Computed values

When tetragonal WO$_3$ (P4/nmm, tetragonal) (-1.5% (001) biaxial strain) is calculated with DFT (LDA) (remark: doubtful), the hole mass (harmonic mean over directions) is 1.615 m_e.
We ran DFT-PBEsol on PdNiGe (P4/nmm, tetragonal) (+3% (001) biaxial strain) and found that its lattice constant a is 3.694 Å, its lattice constant c is 6.055 Å, its density is 9.559 g/cm³, its mean distance to the nearest neighbour is 2.386 Å, its shortest distance from Pd to its first shell of neighbours is 2.428 Å and its longest distance from Pd to its first shell of neighbours is 3.146 Å. Measurements on unstrained PdNiGe (PbFCl type, P4/nmm) find a = 3.595, c = 6.272 Å (X-ray diffraction) and a density of 9.74 g/cm³ (X-ray density, X-ray diffraction).
We ran PET-OMat-S (machine-learned potential) on NaLiBa$_2$Sb$_2$ (P-62m, hexagonal) (remark: without LO-TO splitting) and found that its highest zone-center phonon is 265 cm⁻¹.
We ran PET-OMat-S (machine-learned potential) on alpha-CoSO$_4$ (remark: without LO-TO splitting) and found that its highest zone-center phonon is 1152 cm⁻¹.
We ran DFT-r2SCAN on TaWCo$_6$ (P-6m2, hexagonal) and found that its volume is 11.4 Å³ per atom.
We ran DFT-PBEsol on Be$_2$HfCo (Fm-3m, cubic) (remark: without LO-TO splitting) and found that its highest zone-center phonon is 541 cm⁻¹.
We ran MACE-MPA-0 (machine-learned potential) on Pb3Sn2S2Se3 (R3m) and found that its formation energy is -0.50 eV per atom.
When Ge$_2$SnSe$_2$Te (I4/mmm, tetragonal) is calculated with PET-OMat-S (machine-learned potential), the formation energy is -0.17 eV per atom.
When TlVO$_3$ (Pbcm, orthorhombic) is calculated with DFT-r2SCAN, the formation energy is -2.10 eV per atom.
We ran PW91 on HfO2 (P42/nmc) and found that its volume is 11.3 Å³ per atom. Experimentally, HfO2 (P21/c) has a volume of 11.53 Å³/atom (diffraction).
When HfV$_4$C$_3$ (P6$_3$/mmc, hexagonal) is calculated with DFT-PBEsol, the volume is 10.9 Å³ per atom.
We ran DFT (LDA) on beta-Zr$_2$N$_2$S and found that its computed band gap is 0.52 eV. In experiments on Zr2N2S (P63/mmc), the optical gap is 2.9 eV (film, nanostructure, 99 nm, ellipsometry).
We ran LAK on LiLaHfTiO$_6$ (F-43m, cubic) and found that its electron effective mass is 0.71 electron masses.
When Hg₃SSeTe (P3m1, #156) ((0001)-plane biaxial strain: -0.8%) is calculated with DFT-PBE, the computed band gap is 0.00 eV.
When Nb$_7$V (P2/m, monoclinic) is calculated with DFT-PBEsol, the shortest distance from Nb to its first shell of neighbours is 2.723 Å and the longest distance from Nb to its first shell of neighbours is 3.300 Å.
When pyrochlore Gd$_2$Sn$_2$O$_7$ (-4.5% (001) biaxial strain) is calculated with DFT-PBE, the computed band gap is 2.73 eV. In experiments on unstrained Gd2Sn2O7 (Fd-3m), the band gap is 4.9 eV (experimental value quoted from Pei et al.).
When AlAsO$_4$ (I-4, tetragonal) is calculated with vdW-DF-C09, the shear modulus (Hill average) is 12.79 GPa, the Young's modulus (Hill average) is 32.82 GPa, the elastic constant C11 is 47.42 GPa, the elastic constant C12 is -0.17 GPa and the elastic constant C13 is 26.42 GPa.
We ran vdW-DF2 on Hf$_3$W$_3$C$_5$ (Cm, monoclinic) (remark: doubtful: it includes the strain energy of another functional's geometry) and found that its formation energy is -0.45 eV per atom.
When CdZnTe$_2$ (P3m1, trigonal) is calculated with DFT-PBEsol, the shear modulus (Hill average) is 17.53 GPa, the Young's modulus (Hill average) is 46.49 GPa, the elastic constant C11 is 67.37 GPa, the elastic constant C12 is 33.87 GPa and the elastic constant C13 is 28.29 GPa.
We ran PET-OMat-S (machine-learned potential) on Fe$_3$NiB$_4$ (Pm, monoclinic) (+0.8% (010) biaxial strain) and found that its energy relative to the unstrained cell is 1.253 meV/atom and its mean in-plane stress, positive in tension is 3.193 GPa.
When ScAlN$_2$ (Cm, monoclinic) is calculated with DFT (LDA), the mean distance from the Al site to its 4 nearest neighbours is 1.987 Å.
When Zr$_2$Se$_3$Te (P3m1, trigonal) is calculated with optB88-vdW, the density of states within about 0.2 eV of the Fermi level is 0.235 states/eV per atom.
When In$_2$NAs (R3m, rhombohedral) (+3% (11-20) biaxial strain, out-of-plane dimension fixed) is calculated with optB88-vdW (remark: doubtful), the mean Fermi velocity is 3.351 10⁵ m/s.
When LaPt5 (P6/mmm) (-0.8% uniaxial strain along [1-100]) is calculated with optB88-vdW, the volume is 19.1 Å³ per atom. Measurements on unstrained LaPt5 (P6/mmm) find a volume of 18.42 Å³/atom (diffraction).